Within DFT (PBEsol), a neutral Pd-site vacancy (VPd) (4-fold site) in ZnPd$_{3}$La$_{2}$Ge$_{4}$ (P-4m2, tetragonal) (30-atom supercell, elemental reference states) is found to have a formation energy of 2.02 eV. Within r2SCAN meta-GGA, LuY$_{6}$LaSi$_{8}$ (Cm, monoclinic) is found to have a formation energy of -0.86 eV per atom. A thin film exposing the (100) face of ZnAu$_{5}$Sr (approximately 11 Å thick, with Pd on the outermost Au sites) was studied in DFT (PBEsol), where its work function equals 4.26 eV. Within r2SCAN meta-GGA, a neutral B-on-P antisite in B5N3P2 (Imm2) (70-atom cell) is found to have a mean outward shift of the defect site's first shell of neighbours of -0.152 Å and a largest shift of a host atom of 0.232 Å. An isolated sheet of MnGeTe$_{3}$ (R-3, rhombohedral) (1 layer thick) was studied in rVV10, where its magnetic moment equals 0.67 μB per atom. Within DFT (PBEsol), Ga$_{3}$FeMg$_{2}$ (Cmcm, orthorhombic) is found to have a formation energy of -0.20 eV per atom. Within DFT (PBEsol), AlPtTcTi (F-43m, cubic) is found to have a theoretical gap between filled and empty levels of 0.064 eV. Within DFT (PBEsol), Li4BaBiSb (P2/m) is found to have a density of 4.785 g/cm³, a mean distance to the nearest neighbour of 2.903 Å, a lattice constant a of 8.270 Å, a lattice constant b of 4.775 Å, a lattice constant c of 9.142 Å and a β of the conventional cell of 107.6 °. Sn incorporated on the P sublattice (SnP) (next to 1 Al and 3 In) in Al$_{2}$In$_{3}$NP$_{4}$ (Cm, monoclinic) (substituted fraction x = 1/12) was studied in r2SCAN meta-GGA, where its theoretical gap between filled and empty levels equals 0.000 eV. Within HSE06 hybrid DFT, a (001) slab of Cu$_{4}$Ni$_{3}$Hf$_{2}$ (C2/m, monoclinic) (6.0-Å-thick slab) is found to have a density of states within about 0.2 eV of the Fermi level of 0.607 states/eV per atom. Within BLYP, Fe substituting for Sn in alpha-Sn (Fd-3m) (6.25% Fe) (remark: doubtful) is found to have a spin polarisation near the Fermi level of -22.00 %. Within r2SCAN meta-GGA, Bi incorporated on the Ge sublattice (BiGe) in wurtz-stannite CdLi$_{2}$GeO$_{4}$ (substituted fraction x = 1/4) is found to have a net spin moment of the cell of 1 μB and a largest spin moment on one atom of 0.199 μB. A (101) slab of Cr$_{2}$MoW$_{3}$ (P4/mmm, tetragonal) (5.8-Å-thick slab) was studied in HSE06 hybrid DFT (remark: doubtful: it includes the strain energy of another functional's geometry), where its surface energy equals 3.21 J/m². GaCsSe$_{2}$ (C2/c, monoclinic) was studied in vdW-DF3-opt2 (remark: doubtful: it includes the strain energy of another functional's geometry), where its formation energy equals -0.97 eV per atom. A (010) slab of ZnHgS$_{2}$ (Pmc2$_{1}$, orthorhombic) (6.9-Å-thick slab) was studied in r2SCAN meta-GGA, where its surface energy equals 0.25 J/m². tolbachite (CuCl2) (C2/m) was studied in rev-vdW-DF2, where its lattice constant a equals 6.839 Å, its lattice constant b equals 3.316 Å, its lattice constant c equals 6.531 Å, its density equals 3.473 g/cm³, its mean distance to the nearest neighbour equals 2.286 Å and its β of the conventional cell equals 119.8 °. In the lab, it shows a = 6.799, b = 3.294, c = 6.772 Å (monoclinic layered, 2.55 K, neutron powder diffraction, on the paper's own axes) and a density of 3.4 g/cm³ (monoclinic, 298 K). Within r2SCAN meta-GGA, a (110) slab of NiPt$_{2}$CoFe$_{4}$ (P4mm, tetragonal) (5.7-Å-thick slab) is found to have a theoretical band gap of 0.00 eV. Zr incorporated on the Ir sublattice (ZrIr) in IrGe$_{4}$ (P3$_{1}$21, trigonal) (substituted fraction x = 1/6) was studied in rev-vdW-DF2 (remark: doubtful: it includes the strain energy of another functional's geometry), where its substitution energy equals 1.30 eV. Within SCAN+rVV10, Sn$_{2}$Sc$_{2}$Mg (P4/mbm, tetragonal) is found to have a reflectance at 589 nm of 51.66 %, a refractive index at 589 nm of 2.833, an extinction coefficient at 589 nm of 2.958, a refractive index at 193 nm of 0.951 and an extinction coefficient at 193 nm of 2.436. A neutral Sb-on-Cu antisite (SbCu) in CuZr$_{5}$Sb$_{3}$ (P6$_{3}$/mcm, hexagonal) (supercell size: 36 atoms) was studied in DFT (PBEsol), where its density of states within about 0.4 eV of the Fermi level equals 0.543 states/eV per atom. N incorporated on the O sublattice (NO) in AlNbO$_{4}$ (aluminum orthoniobate) (F-43m, cubic) (substituted fraction x = 1/16) was studied in MS-PBEl (remark: doubtful: differences from other cells or methods may come from unequal k-meshes, smearings or other settings), where its largest spin moment on one atom equals 0.581 μB. A neutral O interstitial defect (O$_{\mathrm{i}}$) in Zn$_{6}$S$_{2}$SeTe$_{3}$ (Cm, monoclinic) (36-atom supercell, elemental reference states) was studied in HSE06 hybrid DFT (remark: doubtful: it includes the strain energy of another functional's geometry), where its formation energy equals -0.19 eV. Within r2SCAN+D3(BJ), Zr incorporated on the Ta sublattice (ZrTa) (14-fold site) in Ta$_{2}$Se (P4/nmm, tetragonal) (substituted fraction x = 1/16) is found to have a density of states within about 0.4 eV of the Fermi level of 0.522 states/eV per atom. Within LAK, N incorporated on the O sublattice (NO) (site 3 of 3) in β-lithium orthophosphate (Pmn2$_{1}$, orthorhombic) (substituted fraction x = 1/16) is found to have a net spin moment of the cell of 1 μB and a largest spin moment on one atom of 0.575 μB. Within r2SCAN+rVV10, a (110) slab of Al$_{2}$Cu$_{2}$Co (I4mm, tetragonal) (6.3-Å-thick slab) (remark: doubtful) is found to have a spin polarisation near the Fermi level of -11.63 %. Rh$_{4}$LaGe$_{2}$ (P4$_{2}$/mnm, tetragonal) was studied in BEEF-vdW, where its density of states within about 0.4 eV of the Fermi level equals 0.724 states/eV per atom. Within HSE06 hybrid DFT, a (11-20) slab of HgCs$_{4}$P$_{2}$ (R-3m, rhombohedral) (9.2-Å-thick slab) is found to have a surface energy of 0.23 J/m². Sr incorporated on the Ba sublattice (SrBa) in Ba$_{4}$Sb$_{3}$ (I-43d, cubic) (substituted fraction x = 1/16) was studied in DFT-LDA, where its density of states within about 0.4 eV of the Fermi level equals 0.960 states/eV per atom. Within HSE06 hybrid DFT, Cu$_{3}$AgTi$_{2}$ (P3m1, trigonal) is found to have a density of states within about 0.2 eV of the Fermi level of 0.644 states/eV per atom. Within DFT-LDA, a thin film exposing the (010) face of Ag$_{2}$FeLa$_{5}$ (ca. 12 Å thick, in the ordered crystal's own setting) is found to have a work function of 3.29 eV. A (001) slab of TcKO$_{3}$ (P2$_{1}$/m, monoclinic) (6.5-Å-thick slab) was studied in HSE06 hybrid DFT, where its electron affinity equals 2.00 eV. Cd incorporated on the Al sublattice (CdAl) in Al$_{2}$Co$_{2}$Si (P-3m1, trigonal) (substituted fraction x = 1/12) was studied in DFT (PBEsol), where its density of states within about 0.4 eV of the Fermi level equals 0.606 states/eV per atom.